Calculated properties

Calculations on Ag<sub>3</sub>Pt<sub>3</sub>La<sub>2</sub> [Amm2, orthorhombic] (biaxially strained by +2.4% in the (001) plane) with DFT (r2SCAN) yield a mean atomic volume of 21.6 Å3/atom. Calculations on Mg2Pb5S5Se2 [Cm] (-1% uniaxial strain along [010]) with GW (G0W0@PBEsol) yield a calculated band gap of 0.79 eV. Measurements on ZrO2 (phase not stated) find a formation enthalpy of -1097.5 kJ/mol, or -3.7916 eV/atom (298 K). Calculations on anatase-type ZrO<sub>2</sub> [I4<sub>1</sub>/amd, tetragonal] with DFT (LDA) (remark: doubtful: it includes the strain energy of another functional's geometry) yield a heat of formation of -3.80 eV atom⁻¹. Calculations on Ru<sub>4</sub>Ir<sub>3</sub> [Imm2, orthorhombic] with hybrid DFT (HSE06) (remark: doubtful: it includes the strain energy of another functional's geometry) yield a heat of formation of 0.02 eV atom⁻¹. In the lab, Pt (Fm-3m) shows a longitudinal speed of sound of 3900 m/s (298 K), a transverse speed of sound of 1.67 km/s (298 K) and a Debye temperature of 240 K (low-temperature value). Calculations on face-centered cubic Pt with MACE-MPA-0 (machine-learned potential) yield a longitudinal wave speed c<sub>L</sub> in a polycrystal of 3.914 km s⁻¹, a S-wave velocity of the polycrystalline material of 1.544 km s⁻¹ and a Debye temperature from elastic constants of 207.9 K. With PET-OMat-S (machine-learned potential), we obtain for TaNbW4Mo2 [P-4m2] a bulk modulus B of 258 GPa. With HSE06+D3(BJ), we obtain for ordered Zr<sub>0.5</sub>Ti<sub>0.5</sub>Se<sub>2</sub> [P2/m, monoclinic] (under uniaxial strain of -3% in the [010] direction) an average DOS within approximately ±0.2 eV of the Fermi level of 0.073 states/eV per atom, an elastic strain energy of 8.004 meV per atom and a σ<sub>uniaxial</sub> (tensile > 0) of -3.817 GPa. With QSGW, we obtain for SiCl<sub>4</sub> [I-43m, cubic] (under 1.5 GPa) a calculated band gap of 9.64 eV. With DFT (PBEsol), we obtain for TaLaN<sub>2</sub>O [Fmmm, orthorhombic] (biaxially strained by +1% in the (100) plane) a mean atomic volume of 13.1 Å3/atom. With MACE-MPA-0 (machine-learned potential), we obtain for Ga<sub>3</sub>AlLi<sub>4</sub>O<sub>8</sub> [P1, triclinic] (remark: without LO-TO splitting) a highest phonon wavenumber at q = 0 (without LO–TO splitting) of 732 cm-1. Calculations on SnSeO [P31] with hybrid DFT (HSE06) yield a calculated band gap of 2.07 eV. With MGGAC, we obtain for LiRbTeBr<sub>4</sub>Cl<sub>2</sub> [C2, monoclinic] (remark: doubtful) a directional harmonic mean hole mass ⟨1/m<sub>h</sub>*⟩⁻¹ of 4.209 mₑ. Calculations on La<sub>2</sub>S<sub>2</sub>HF [Pmma, orthorhombic] with hybrid DFT (HSE06) yield a relative energy E<sub>rel</sub> (reference: P-6m2 ordering) of 4.454 meV per atom. With MACE-MPA-0 (machine-learned potential), we obtain for Ti<sub>3</sub>Sr<sub>2</sub>BaO<sub>9</sub> [P4/mmm, tetragonal] (biaxially strained by +1% in the (100) plane) a mean atomic volume of 12.7 Å3/atom. Calculations on C10H4Bi2S2 [P21/c] with rVV10 yield a mean atomic volume of 14.4 Å3/atom. With DFT (PBEsol), we obtain for Sn<sub>2</sub>CdSe<sub>2</sub>Te [Fmm2, orthorhombic] (using the GeSn<sub>2</sub>Se<sub>2</sub>Te cell parameters) an average nearest-neighbor distance ⟨d<sub>NN</sub>⟩ of 2.938 Å and a mean distance d<sub>avg</sub> of the 6 nearest atoms from the Cd site of 2.959 Å. With GW (G0W0@r2SCAN), we obtain for C<sub>12</sub>H<sub>24</sub>N<sub>2</sub>S<sub>2</sub> [P-1, triclinic] (under 1.5 GPa) a calculated band gap of 4.28 eV. With DFT (PBEsol), we obtain for TaTlO<sub>4</sub> [P2/c, monoclinic] a lowest optical-branch frequency at the BZ center (negative for an imaginary mode) of 81.06 cm-1, an ε<sub>∞</sub> (isotropic average) of 6.112 and a n<sub>∞</sub> (orientational average) of 2.472. Calculations on Ti2NbAl5 [I4/mmm] with PBEsol+DMFT yield a highest long-lived on-site d-electron moment in the paramagnetic (PM) phase of 0.251 μ_B, a maximum instantaneous local moment of a d shell of 1.708 μ_B and a quasiparticle mass enhancement of 1.179. Calculations on Ga<sub>2</sub>Mo<sub>2</sub>C [P6<sub>3</sub>/mmc, hexagonal] with hybrid DFT (HSE06) (remark: doubtful: it includes the strain energy of another functional's geometry) yield a heat of formation of -0.18 eV atom⁻¹. Calculations on SnSeTe [P2<sub>1</sub>/m, monoclinic] with MS0 (remark: doubtful: it includes the strain energy of another functional's geometry) yield a heat of formation of -0.21 eV atom⁻¹. Calculations on Co<sub>2</sub>FeSi [P4/mmm, tetragonal] with PBEsol+DMFT yield a highest long-lived on-site d-electron moment in the paramagnetic (PM) phase of 2.353 μ_B and a maximum instantaneous local moment of a d shell of 2.606 μ_B. With hybrid DFT (HSE06), we obtain for C<sub>10</sub>H<sub>14</sub>O<sub>4</sub>Pt [P-1, triclinic] (under 3 GPa) a calculated smallest valence-to-conduction band gap at the same k-point of 3.375 eV. Calculations on Pd<sub>2</sub>GdSi<sub>2</sub> [I4/mmm, tetragonal] with PBEsol+U yield a net magnetization of 1.43 Bohr magnetons per atom. Calculations on CdHgSTe [R3m, rhombohedral] with SevenNet-0 (machine-learned potential) yield a Voigt–Reuss–Hill shear modulus of 9.21 GPa, a Hill-averaged Young's modulus of 25.56 GPa, an elastic stiffness constant C<sub>11</sub> of 51.69 GPa, an elastic stiffness constant C<sub>12</sub> of 30.23 GPa, an elastic stiffness constant C<sub>13</sub> of 28.39 GPa and an elastic stiffness constant C<sub>33</sub> of 61.93 GPa. Calculations on InAl2NSb2 [Cm] with DFT (PBEsol) yield a heat of formation of -0.23 eV atom⁻¹. With rev-vdW-DF2+SOC, we obtain for VMo<sub>3</sub>S<sub>8</sub> [P-6m2, hexagonal] an average DOS within approximately ±0.4 eV of the Fermi level of 0.179 states/eV per atom, a largest on-site spin moment of 0.643 μ_B and a maximum absolute local orbital moment of 0.001 μ_B. Calculations on PbO [Fm-3m, cubic] (using the BaO cell parameters) with DFT (r2SCAN) yield an average nearest-neighbor distance ⟨d<sub>NN</sub>⟩ of 2.771 Å and a mean distance d<sub>avg</sub> of the 6 nearest atoms from the Pb site of 2.771 Å. With MACE-MPA-0 (machine-learned potential), we obtain for PbTiP₂O₈ [No. 12] a Voigt–Reuss–Hill shear modulus of 40.05 GPa, a Hill-averaged Young's modulus of 99.67 GPa, a Poisson's ratio (Voigt–Reuss–Hill average) of 0.244, a longitudinal wave speed c<sub>L</sub> in a polycrystal of 5.153 km s⁻¹, a S-wave velocity of the polycrystalline material of 2.998 km s⁻¹ and a Debye temperature from elastic constants of 412.6 K. With rev-vdW-DF2, we obtain for ScGe<sub>2</sub>SbTe<sub>5</sub> [P3m1, trigonal] a mean atomic volume of 29.1 Å3/atom. With PET-OMAD-S (machine-learned potential), we obtain for Zn<sub>2</sub>Cd<sub>5</sub>S<sub>6</sub>Se [R3m, rhombohedral] (under uniaxial strain of -2% in the [0001] direction) a mean atomic volume of 23.4 Å3/atom. With MVS, we obtain for NiMnGe [P6<sub>3</sub>/mmc, hexagonal] (FM configuration) a largest on-site spin moment of 3.461 μ_B.